Q: What does SG4 give for the monoclinic Y2Rh2Zn(010) surface [No. 15] (8.0 Å film)?
A: The mean density of states in a window of roughly ±0.2 eV centred on E_F is 0.595 states/eV per atom.

In the lab, LaCuGa3 (I4mm) shows a volume of 19.17 Å³/atom (293 K, diffraction).
Q: What does r²SCAN+D3(BJ)-ATM+SOC give for orthorhombic LaCuGa3 [No. 42]?
A: The cell volume per atom is 18.8 A^3/atom.

Task: estimate the r²SCAN+D3(BJ) result for a neutral I interstitial (I_i) in monoclinic CsCu2Cl2I [No. 11] (24-atom cell, from the pure elements) (remark: doubtful: it includes the strain energy of another functional's geometry).
Answer: E_f 0.91 eV

Q: What does HSE06 give for the tetragonal TiNi8(100) surface [No. 139] (7.4 Å film)?
A: The mean density of states in a window of roughly ±0.2 eV centred on E_F is 0.277 states/eV per atom, the spin polarization around the Fermi energy is -34.66 % and the largest local magnetic moment (spin contribution) is 0.911 Bohr magnetons.

Q: What does LDA give for trigonal V4CP2N [No. 164]?
A: The mean density of states in a window of roughly ±0.4 eV centred on E_F is 0.632 states/eV per atom.

Task: estimate the PBEsol result for Ta5Bi [P2/m].
Answer: mean density of states in a window of roughly ±0.4 eV centred on E_F 0.718 states/eV per atom

Task: estimate the PBEsol result for the tetragonal CoPd4Al5(101) surface [No. 123] (11.6 Å film).
Answer: net magnetization 0.02 μ_B/atom

Q: What does r²SCAN give for In substituting for Ga in BaGaAl [P4/nmm] (1 in 8)?
A: The energy of substitution is 0.16 eV.

Task: estimate the vdW-DF2 result for a substitutional Ir impurity at the Sn site (IrSn) in monoclinic Cu2SnTe3 [No. 8] (1 in 5).
Answer: mean density of states in a window of roughly ±0.4 eV centred on E_F 0.313 states/eV per atom

Task: estimate the PBEsol+SOC result for cubic MgV4S8 [No. 216].
Answer: net magnetization 0.45 μ_B/atom

Task: estimate the r²SCAN+D3(BJ)-ATM result for a neutral Mg vacancy defect (VMg) in hexagonal Ca2MgZn3 [No. 194] (36-atom cell).
Answer: mean density of states in a window of roughly ±0.4 eV centred on E_F 0.524 states/eV per atom

Task: estimate the r²SCAN result for a neutral Zr-on-W antisite in Zr2WMoC4 [P2/m] (32-atom cell).
Answer: mean radial displacement of the defect's first coordination shell (positive outward) 0.062 Å and largest atomic shift in the host crystal 0.066 Å

Task: estimate the PBEsol result for the tetragonal BaMnCoP2(100) surface [No. 119] (7.6 Å film).
Answer: mean density of states in a window of roughly ±0.2 eV centred on E_F 0.653 states/eV per atom, spin polarization around the Fermi energy -40.35 % and largest local magnetic moment (spin contribution) 2.732 Bohr magnetons

Q: What does PBEsol give for a neutral Ge vacancy defect (VGe) (8-fold site) in tetragonal CaZn4Ge3 [No. 123] (32-atom cell, from the pure elements) (remark: doubtful)?
A: The E_f is 0.24 eV.

Task: estimate the HSE06 result for the (100) surface of HfAsP [P4/nmm] (10.7 Å film) (remark: doubtful: it includes the strain energy of another functional's geometry).
Answer: surface energy 1.48 J m-2

Experiment gives undoped K2Cu2GeS4 (monoclinic) a band gap of 2.3 eV (single crystal).
Q: What does HSE06 give for a substitutional Cs impurity at the K site (CsK) (site 2 of 2) in monoclinic K2Cu2GeS4 [No. 13] (1 in 8)?
A: The theoretical largest energy gap near the Fermi level is 2.649 eV and the theoretical E_LUMO − E_HOMO is 2.649 eV.